We ran DFT-HSE06 on aluminum nitride (AlN) (P42/mnm, no. 136) (remark: doubtful: it includes the strain energy of another functional's geometry) and found that its formation energy is -1.53 eV/atom. Measurements on AlN (hexagonal, P63mc) find a formation enthalpy of -318.6 kJ/mol.
When Al8CoSc2 (P4/mmm, no. 123) is calculated with DFT (LDA), the density of states within about 0.4 eV of the Fermi level is 0.330 states/eV per atom.
We ran DFT-r2SCAN on Na2H2SSe (Pm, no. 6) and found that its static dielectric constant is 7.9.
When VMgO2 (C2/m, no. 12) is calculated with MGGAC, the largest spin moment on one atom is 2.533 μB.
When Ti6O (P-31m, no. 162) is calculated with vdW-DF-C09, the volume is 14.9 Å³/atom. Experimentally, Ti6O (P-31m) has a volume of 15.43 Å³/atom (diffraction).
When TiSi3C4 (P3m1, no. 156) is calculated with DFT-PBEsol, the elastic Debye temperature is 766.8 K.
When AuCu4Sn (F-43m) is calculated with vdW-DF-cx, the density of states within about 0.2 eV of the Fermi level is 0.357 states/eV per atom.
We ran DFT-PBEsol on Al2MgSe4 (I-42m, no. 121) and found that its shear modulus (Hill average) is 17.97 GPa, its Young's modulus (Hill average) is 46.68 GPa, its elastic constant C11 is 59.40 GPa, its elastic constant C12 is 46.10 GPa and its elastic constant C13 is 24.85 GPa.